- hexagonal CaCoAuAl₉ (space group P6̄m2, no. 187), Si at the Al position (Si_{Al}) (10-fold site), 1 in 18: DFT-PBE (remark: doubtful: it includes the strain energy of another functional's geometry) energy of substitution 0.7 eV
- trigonal TaCrN₂ (space group P3m1, no. 156): SCAN net spin moment 0.4 μB per atom
- orthorhombic MgSn₅O₆ (space group Pmm2, no. 25), freestanding sheet, 2 layers: rVV10 (remark: doubtful) EA 3.5 eV
- (100)-oriented orthorhombic Zn₂CdS₃ surface (space group Cmc2₁, no. 36), 11.9 Å film: HSE06@PBE EA 3.7 eV
- tetragonal Pb₅SSe₄ (space group I4/mmm, no. 139): DFT-PBEsol unit-cell edge length a 4.286 Å, unit cell dimension c 30.29 Å, density 8.263 g/cm^3, nearest-neighbor distance averaged over all atoms 3.003 Å, minimum interatomic distance 2.953 Å
- ZrO2, (100) film, about 7 Å thick: DFT-r2SCAN ionisation energy 6.1 eV
- trigonal WMoSSe₃ (space group P3m1, no. 156), neutral antisite W on the Mo sublattice (W_{Mo}), 24-atom cell, from the pure elements: optB88-vdW (remark: doubtful: it includes the strain energy of another functional's geometry) defect formation energy 0.1 eV
- TiNbCoRu (space group Imma): DFT-r2SCAN net spin moment 0.4 μB per atom
- trigonal AuNiPdSn (space group P3m1, no. 156): MACE-MPA-0 (machine-learned potential) volume per atom 19 Å³/atom
- (100)-oriented Fe₂AlB₂ MAB phase surface, 4.3 Å film: DFT-PBEsol nearest-neighbor distance averaged over all atoms 1.978 Å, slab thickness between the outermost nuclei 2.944 Å, minimum interatomic distance 1.748 Å
- (110)-oriented cubic TaWMo₂ surface (space group Fm3̄m, no. 225), 6.8 Å film: PW91 (remark: doubtful: it includes the strain energy of another functional's geometry) surface energy 3.1 J/m²
- monoclinic WMoSi₄ (space group P2₁/m, no. 11): DFT-PBE (remark: doubtful: it includes the strain energy of another functional's geometry) E_f -0.4 eV per atom
- orthorhombic GeSe, freestanding sheet, 1 layer: DFT-HSE06 EA 3.2 eV [observed: GeSe (Pnma): electron affinity = 4.27 eV (ionisation energy less the band gap)]
- C15 ZrMo₂ (space group Fd3̄m, no. 227), Mn at the Mo position (Mn_{Mo}), 1 in 16: DFT-PBE mean density of states in a window of roughly ±0.4 eV centred on E_F 0.665 states/eV per atom
- orthorhombic Ni₂TaCo₆Al₃ (space group Pmm2, no. 25): MACE-MPA-0 (machine-learned potential) Hill shear modulus 65.39 GPa, Hill Young's modulus E_H 174.9 GPa, ω_max(Γ) of the simulation cell 334.6 cm^-1
- SbOBr (space group P4/nmm): PBE+D3(BJ) unit-cell edge length a 3.809 Å, unit cell dimension c 8.198 Å
- (111)-oriented cubic Li₃As surface (space group Pm3̄m, no. 221), 9.1 Å film: DFT-r2SCAN mean density of states in a window of roughly ±0.2 eV centred on E_F 0.349 states/eV per atom
- (101̄0)-oriented ZnO surface, 8.4 Å film: DFT-r2SCAN nearest-neighbor distance averaged over all atoms 1.905 Å, slab thickness between the outermost nuclei 6.549 Å, minimum interatomic distance 1.851 Å
- hexagonal TaNbC₂ (space group P6̄m2, no. 187): PET-OMAD-S (machine-learned potential) (remark: without LO-TO splitting) top zone-centre optical mode 656 cm^-1
- In2NP (space group P3m1), (11-20) surface, 3.9 Å film: DFT-HSE06 ionisation energy 5.9 eV
- rhombohedral Y₃Pd₄ (space group R3̄, no. 148): DFT-r2SCAN unit-cell edge length a 13.21 Å, unit cell dimension c 5.723 Å
- monoclinic MnPtS₄ (space group P2/m, no. 10): rev-vdW-DF2 net spin moment 0.5 μB per atom
- SiGeO4 (space group Cmmm): DFT-PBEsol Hill shear modulus 166.5 GPa, Hill Young's modulus E_H 412.0 GPa
- monoclinic Zr₄RuPt₃Si₄ (space group Pm, no. 6), Bi at the Si position (Bi_{Si}) (site 2 of 4), 1 in 8: DFT-PBE unit-cell edge length a 6.689 Å, lattice parameter b 3.983 Å, unit cell dimension c 7.686 Å, ⟨d⟩ from the doped site to its 9 NNs 2.864 Å, volume change per atom 3.741 %